DFT results

1. BiZrLaO6 in P312, trigonal: DD-r2SCANH+SOC calculated direct gap E$_{g}$,dir 4.631 eV
2. tetragonal ordered Cd$_{0.6}$Hg$_{0.4}$Te in I$\bar{4}$m2: DD-RSH-CAM calculated direct gap E$_{g}$,dir 0.917 eV
3. orthorhombic ordered Zr$_{0.25}$Ti$_{0.25}$Hf$_{0.5}$O$_{2}$ in C222, cell parameters taken from ZrTiGe$_{2}$O$_{8}$: HSE06 hybrid DFT calculated direct gap E$_{g}$,dir 5.042 eV
4. orthorhombic Hf$_{4}$N$_{4}$At$_{3}$Br in Fmm2: DD-PBE0 calculated direct gap E$_{g}$,dir 2.272 eV
5. tetragonal InGa$_{2}$P$_{2}$As in I$\bar{4}$m2, at 1 gigapascals: HSE06 hybrid DFT calculated direct gap E$_{g}$,dir 1.683 eV
6. Al3B4N7 in R3m, at 2.5 GPa: rSCAN calculated direct gap E$_{g}$,dir 4.667 eV
7. hexagonal NaNbS$_{2}$ in P6$_{3}$/mmc, cell parameters taken from NaNbSe$_{2}$: DFT (PBEsol) calculated direct gap E$_{g}$,dir 1.001 eV
8. orthorhombic CaHAs in Pnma: optB86b-vdW calculated direct gap E$_{g}$,dir 0.567 eV
9. tetragonal ZnAl$_{2}$Se$_{4}$ in I$\bar{4}$2m: MGGAC calculated direct gap E$_{g}$,dir 3.446 eV; vs lab value: ZnAl2Se4 (I-4): band gap = 3.52 eV (13 K, optical energy gap)
10. tetragonal ordered Sc$_{0.75}$In$_{0.25}$N in I4/mmm, +1% [001] uniaxial strain: HSE06 hybrid DFT calculated direct gap E$_{g}$,dir 1.812 eV
11. KRbSe in F-43m: BEEF-vdW calculated direct gap E$_{g}$,dir 2.016 eV
12. rhombohedral ordered In$_{0.25}$Ga$_{0.5}$Al$_{0.25}$Sb in R3m: HISS+SOC calculated direct gap E$_{g}$,dir 0.517 eV, direction-averaged hole mass m$_{h}$ (harmonic mean) 0.102 m0